Simulation summary

La3Pd4Si4 (space group Immm) was studied in r2SCAN, where its shear elastic modulus equals 38.4 GPa, its tensile modulus equals 103 GPa, its lateral contraction ratio ν equals 0.34, its ρ equals 7.03 g/cm^3, its bulk modulus B equals 108 GPa and its universal anisotropic index equals 0.13.

MnPtTeO6 (space group P-31c, No. 163) was studied in r2SCAN+U, where its shear elastic modulus equals 63.0 GPa, its tensile modulus equals 163 GPa, its lateral contraction ratio ν equals 0.30, its ρ equals 7.38 g/cm^3, its bulk modulus B equals 121 GPa and its universal anisotropic index equals 0.77.

Within r2SCAN, disodium hexafluorozirconate (space group P2_1/c, No. 14) is found to have a shear elastic modulus of 22.2 GPa, a tensile modulus of 57.5 GPa, a lateral contraction ratio ν of 0.29, a ρ of 3.53 g/cm^3, a bulk modulus B of 45.8 GPa and a universal anisotropic index of 0.52.

La2Fe2Ge2C (space group C2/m) was studied in r2SCAN, where its shear elastic modulus equals 49.9 GPa, its tensile modulus equals 124 GPa, its lateral contraction ratio ν equals 0.25, its ρ equals 6.80 g/cm^3, its bulk modulus B equals 77.8 GPa and its universal anisotropic index equals 1.1.

C8H4N2O2 (space group P21/c) was studied in r2SCAN+rVV10, where its shear elastic modulus equals 8.4 GPa, its tensile modulus equals 21.6 GPa, its lateral contraction ratio ν equals 0.29, its ρ equals 1.71 g/cm^3, its bulk modulus B equals 15.1 GPa and its universal anisotropic index equals 1.8.

Y2AgTe (space group Cmcm, No. 63) was studied in r2SCAN+rVV10, where its shear elastic modulus equals 30.0 GPa, its tensile modulus equals 78.6 GPa, its lateral contraction ratio ν equals 0.31, its ρ equals 6.39 g/cm^3, its bulk modulus B equals 67.9 GPa and its universal anisotropic index equals 1.9.

YMgZn (space group P-62m, No. 189) was studied in r2SCAN, where its shear elastic modulus equals 27.8 GPa, its tensile modulus equals 72.1 GPa, its lateral contraction ratio ν equals 0.30, its ρ equals 4.37 g/cm^3, its bulk modulus B equals 58.7 GPa and its universal anisotropic index equals 4.5.

Within r2SCAN, Y3GaSe2 (space group Immm, No. 71) is found to have a shear elastic modulus of 46.3 GPa, a tensile modulus of 114 GPa, a lateral contraction ratio ν of 0.24, a ρ of 5.55 g/cm^3, a bulk modulus B of 72.2 GPa and a universal anisotropic index of 1.0.

Within r2SCAN, τ-Ni20Al3B6 is found to have a shear elastic modulus of 99.3 GPa, a tensile modulus of 262 GPa, a lateral contraction ratio ν of 0.32, a ρ of 7.84 g/cm^3, a bulk modulus B of 239 GPa and a universal anisotropic index of 0.02.

CrMn3Pd12 (space group P4/mmm, No. 123) was studied in r2SCAN, where its shear elastic modulus equals 54.9 GPa, its tensile modulus equals 148 GPa, its lateral contraction ratio ν equals 0.35, its ρ equals 10.4 g/cm^3, its bulk modulus B equals 163 GPa and its universal anisotropic index equals 1.6.

Within r2SCAN, Ti3PN2 (space group P63/mmc) is found to have a shear elastic modulus of 134 GPa, a tensile modulus of 337 GPa, a lateral contraction ratio ν of 0.26, a ρ of 5.01 g/cm^3, a bulk modulus B of 228 GPa and a universal anisotropic index of 0.23.

EuAuIn2 (space group Cmcm, No. 63) was studied in r2SCAN, where its shear elastic modulus equals 31.3 GPa, its tensile modulus equals 80.2 GPa, its lateral contraction ratio ν equals 0.28, its ρ equals 9.81 g/cm^3, its bulk modulus B equals 60.3 GPa and its universal anisotropic index equals 0.60.

YHfPt4Ga2 (space group P-6m2, No. 187) was studied in r2SCAN, where its shear elastic modulus equals 55.5 GPa, its tensile modulus equals 150 GPa, its lateral contraction ratio ν equals 0.35, its ρ equals 13.8 g/cm^3, its bulk modulus B equals 161 GPa and its universal anisotropic index equals 0.14.

Ca2AlRhO5 (space group Cmc21) was studied in r2SCAN, where its shear elastic modulus equals 67.3 GPa, its tensile modulus equals 171 GPa, its lateral contraction ratio ν equals 0.27, its ρ equals 4.70 g/cm^3, its bulk modulus B equals 110 GPa and its universal anisotropic index equals 1.0.

Within r2SCAN+U, Bi2CoPtO8 (space group Cmmm, No. 65) is found to have a shear elastic modulus of 73.6 GPa, a tensile modulus of 193 GPa, a lateral contraction ratio ν of 0.31, a ρ of 9.06 g/cm^3, a bulk modulus B of 170 GPa and a universal anisotropic index of 2.3.

AuAl (space group Pnma) was studied in r2SCAN, where its shear elastic modulus equals 27.4 GPa, its tensile modulus equals 76.3 GPa, its lateral contraction ratio ν equals 0.39, its ρ equals 10.8 g/cm^3, its bulk modulus B equals 111 GPa and its universal anisotropic index equals 12. As measured, AuAl (distorted MnP (B31) type, P21/m) has a density of 11 g/cm³ (X-ray density, Guinier X-ray diffraction).

MnAlO(PO4) (space group P2_1/c, No. 14) was studied in r2SCAN+U, where its shear elastic modulus equals 38.2 GPa, its tensile modulus equals 99.1 GPa, its lateral contraction ratio ν equals 0.30, its ρ equals 3.05 g/cm^3, its bulk modulus B equals 78.9 GPa and its universal anisotropic index equals 0.62.

Within r2SCAN, ScHfZrIn (space group P4/nmm, No. 129) is found to have a shear elastic modulus of 45.4 GPa, a tensile modulus of 116 GPa, a lateral contraction ratio ν of 0.28, a ρ of 7.96 g/cm^3, a bulk modulus B of 87.5 GPa and a universal anisotropic index of 0.66.

Nb3Al2 (space group P4/mbm, No. 127) was studied in r2SCAN, where its shear elastic modulus equals 104 GPa, its tensile modulus equals 258 GPa, its lateral contraction ratio ν equals 0.24, its ρ equals 6.46 g/cm^3, its bulk modulus B equals 165 GPa and its universal anisotropic index equals 0.15.

Within r2SCAN, Pt2Mo-type MoNi2 (space group Immm) is found to have a shear elastic modulus of 103 GPa, a tensile modulus of 272 GPa, a lateral contraction ratio ν of 0.32, a ρ of 9.83 g/cm^3, a bulk modulus B of 257 GPa and a universal anisotropic index of 1.3.

Within r2SCAN, Sr2Au3Sn6 (space group P-62m, No. 189) is found to have a shear elastic modulus of 15.9 GPa, a tensile modulus of 43.7 GPa, a lateral contraction ratio ν of 0.38, a ρ of 8.25 g/cm^3, a bulk modulus B of 59.3 GPa and a universal anisotropic index of 0.50.

Within r2SCAN, Ni2RhB (space group Cmcm, No. 63) is found to have a shear elastic modulus of 81.6 GPa, a tensile modulus of 221 GPa, a lateral contraction ratio ν of 0.35, a ρ of 9.54 g/cm^3, a bulk modulus B of 252 GPa and a universal anisotropic index of 0.86.

1T-NiTe2 (space group P-3m1) was studied in r2SCAN+rVV10, where its shear elastic modulus equals 26.9 GPa, its tensile modulus equals 69.4 GPa, its lateral contraction ratio ν equals 0.29, its ρ equals 7.68 g/cm^3, its bulk modulus B equals 48.3 GPa and its universal anisotropic index equals 2.3. Measurements on NiTe2 (P-3m1) find a density of 7.72 g/cm³ (melonite) and a bulk modulus of 53.3 GPa (synchrotron powder XRD at room temperature).

Within r2SCAN, Mg5Ag2Ga (space group Pbam, No. 55) is found to have a shear elastic modulus of 23.9 GPa, a tensile modulus of 62.8 GPa, a lateral contraction ratio ν of 0.31, a ρ of 4.42 g/cm^3, a bulk modulus B of 55.3 GPa and a universal anisotropic index of 1.5.